First-principles data

crystal & space group & system & experiment & theory & remark & result \\
\hline
In$_2$Au & I4/mcm, no. 140 & - & In2Au (Fm-3m): volume 22.91 Å³/atom (diffraction) & hybrid DFT (HSE06) & - & V/N 22.3 A^3/atom \\
rock-salt GaN & Fm-3m & +0.75% biaxial strain in the (110) plane & unstrained GaN (P63mc): volume 11.52 Å³/atom (diffraction) & r2SCAN+rVV10 & - & V/N 9.4 A^3/atom \\
ordered Al$_{0.875}$In$_{0.125}$N & P$\bar{3}$m1, no. 164 & - & - & DFT (PBEsol) & - & V/N 9.1 A^3/atom \\
Cs2SiS3 & C2/m & +3% uniaxial strain along [100], other dimensions held & - & DFT (r2SCAN) & - & conduction-band effective mass 1.39 m_e \\
PtBi2 & C2/m & - & - & hybrid DFT (HSE06) & - & formation enthalpy -0.30 eV atom⁻¹ \\
C$_6$H$_{18}$Cr$_2$N$_{12}$ & R$\bar{3}$, no. 148 & at 1 GPa & - & rVV10 & without LO-TO splitting & ω$_{max}$(Γ) 3394 cm-1 \\
KNaCdSnS4 & I-4 & +2.25% shear strain between [100] and [001] & - & DFT (PBEsol) & - & directionally averaged hole effective mass (harmonic mean) 0.837 m_e; strain energy 0.507 meV atom⁻¹; shearing stress 0.274 GPa \\
Rh$_3$W & Pm$\bar{3}$m, no. 221 & - & - & PET-MAD-S 1.6 (machine-learned potential) & - & Θ$_D$ (elastic) 425.5 K \\
IrSbTe & P2$_1$/c, no. 14 & - & - & hybrid DFT (HSE06) & - & calculated E$_g$ (direct) 1.034 eV \\
Al$_4$AgCu$_3$O$_8$ & R$\bar{3}$m, no. 166 & - & - & DFT (r2SCAN) & - & bulk elastic modulus 184 GPa \\
MoSrS$_3$ & Pm$\bar{3}$m, no. 221 & - & - & WC & - & calculated energy gap 0.00 eV \\
PtLuCd$_2$ & Cmcm, no. 63 & - & - & DFT (r2SCAN) & - & electronic density of states near the Fermi level (within about 0.2 eV) 0.412 states/eV per atom \\
Li$_3$AsSSe$_3$ & Amm2, no. 38 & Cm-ordered, unlike-pair fraction 42% & - & DFT (r2SCAN) & - & calculated energy gap 0.00 eV \\
PtCoMnMg & P4$_2$/mmc, no. 131 & - & - & DFT (PBEsol) & - & V/N 13.4 A^3/atom \\
BiYLaO$_2$ & P4/mmm, no. 123 & - & - & DFT (PBEsol) & - & formation enthalpy -2.76 eV atom⁻¹ \\
FeRuSrO$_6$ & P$\bar{3}$1c, no. 163 & biaxial ε$_∥$ = -1.5%, (0001) plane & - & DFT (r2SCAN) & - & largest local magnetic moment (spin contribution) 2.469 Bohr magnetons; ⟨σ$_∥$⟩ (tension positive) -3.869 GPa \\